Simulation summary

Crystal, Space group, Case, Method, Remark, Result, measured
La2Cr2GeO9, C2/m, -, PBE+U, -, formation energy -2.76 eV/atom, -
CrNbF6, I4/mmm, +1.5% biaxial strain in the (001) plane, PBE+U, -, volume 18.4 Å³/atom, "unstrained CrNbF6 (I4/mmm): volume = 16.22 Å³/atom (293 K, diffraction)"
fcc Ti, -, -, DFT-LDA, -, bulk modulus 124 GPa, "Ti (α, P63/mmc): bulk modulus = 108.4 GPa"
Pt3Ni3GeSi5, Pm, +2.4% shear strain between [010] and [001], SevenNet-0 (machine-learned potential), -, energy relative to the unstrained cell -0.655 meV/atom; shear stress -0.379 GPa, -
TiPtSSe3, P3m1, -, rev-vdW-DF2, -, formation energy -0.82 eV/atom, -
vanadium germanide VGe3, Pm-3n, -, DFT (PBE), doubtful: it includes the strain energy of another functional's geometry, formation energy 0.22 eV/atom, -
A7 Sb, -, under biaxial strain of +0.5% in the (0001) plane, DFT (PBEsol), -, lattice constant a 4.348 Å; lattice constant c 11.00 Å; density 6.737 g/cm³; mean distance to the nearest neighbour 2.937 Å; shortest distance from Sb to its first shell of neighbours 2.937 Å; longest distance from Sb to its first shell of neighbours 3.300 Å, "unstrained Sb (grey, R-3m): density = 6.68 g/cm³ (293 K); unstrained Sb (hexagonal axes, R-3m): a = 4.296, c = 11.24 Å (x-ray diffraction)"
W3GeO8, Pmmm, -, PET-MAD-S 1.6 (machine-learned potential), -, lowest optical phonon at the zone centre (negative if imaginary) 60.48 cm⁻¹, -
strontium titanium niobium oxide Sr2TiNbO6, P4/mmm, "ε_biax = +3% in the (001) plane, all other strains zero", DFT (PBE), -, "density of states within about 0.2 eV of the Fermi level 0.232 states/eV per atom; energy relative to the unstrained cell 26.75 meV/atom; mean in-plane stress, positive in tension 10.54 GPa", -
Ba2BiSbO6, C2/m, -, r2SCAN meta-GGA, -, volume 15.7 Å³/atom, volume = 15.54 Å³/atom (diffraction)
ordered KTa0.5Nb0.5O3, P4/mmm, at a pressure of 10 GPa, DFT (PBEsol), -, calculated band gap 1.60 eV, KTa0.5Nb0.5O3 (alloy) at ambient pressure: band gap = 3.6 eV
Si3Sb4, I-43d, -, DFT (PBE), -, calculated band gap 0.00 eV, -
tantalum oxide Ta2O5, Pmmn, -, DFT (PBEsol), without LO-TO splitting, highest zone-center phonon frequency 996 cm-1, -
BNbC2, R3m, lattice fixed to that of BVC2, DFT (PBE), -, density of states within about 0.2 eV of the Fermi level 0.101 states/eV per atom, -
indium gallium antimonide In2GaSb3, Cm, -, MACE-MPA-0 (machine-learned potential), -, shear modulus (Hill average) 20.76 GPa; Young's modulus (Hill average) 53.61 GPa; Poisson's ratio (Hill average) 0.291; Vickers hardness (empirical estimate) 3.134 GPa; longitudinal speed of sound in a polycrystal 3.601 km/s; transverse speed of sound in a polycrystal 1.954 km/s, -
Mg2CdZnO4, Pm, +3.38% shear strain between [001] and [010], r2SCAN meta-GGA, doubtful, hole mass (harmonic mean over directions) 0.897 m_e, -
β-SnSe, -, under biaxial strain of +2% in the (010) plane, DFT-LDA, -, "energy relative to the unstrained cell 7.571 meV/atom; mean in-plane stress, positive in tension 2.493 GPa", -
Mg3SeTe2, Imm2, "ε_biax = +2.25% in the (010) plane, all other strains zero", DFT-LDA, -, "energy relative to the unstrained cell 7.967 meV/atom; mean in-plane stress, positive in tension 1.988 GPa", -
cubic CsPbBr3, Pm-3m, -, r2SCAN meta-GGA, -, mean electron effective mass 0.23 m_e, -
Ti3NbC4, P-43m, -2% uniaxial strain along [110], DFT (PBE), -, density of states within about 0.2 eV of the Fermi level 0.398 states/eV per atom, -
tantalum molybdenum platinum silicide TaMoPt4Si6, Pm, -, MACE-MPA-0 (machine-learned potential), -, lowest optical phonon at the zone centre (negative if imaginary) 43.58 cm⁻¹, -
WSSe, R3m, -, GFN1-xTB (tight binding), without LO-TO splitting, highest zone-center phonon frequency 418 cm-1, "WSSe (Janus 2H-type monolayer, P3m1): highest zone-centre phonon = 423 cm⁻¹ (monolayer, 10 K, Raman)"
ordered Ge0.2Si0.8C, I-4m2, under biaxial strain of +0.8% in the (001) plane, PET-OMat-S (machine-learned potential), -, "energy relative to the unstrained cell 1.584 meV/atom; mean in-plane stress, positive in tension 3.020 GPa", -
AgInBi2, Immm, +2% biaxial strain in the (001) plane, DFT (PBE), -, lattice constant a 3.611 Å; lattice constant b 4.771 Å; lattice constant c 13.49 Å; density 9.152 g/cm³; mean distance to the nearest neighbour 3.033 Å; shortest distance from Bi to its first shell of neighbours 3.075 Å, -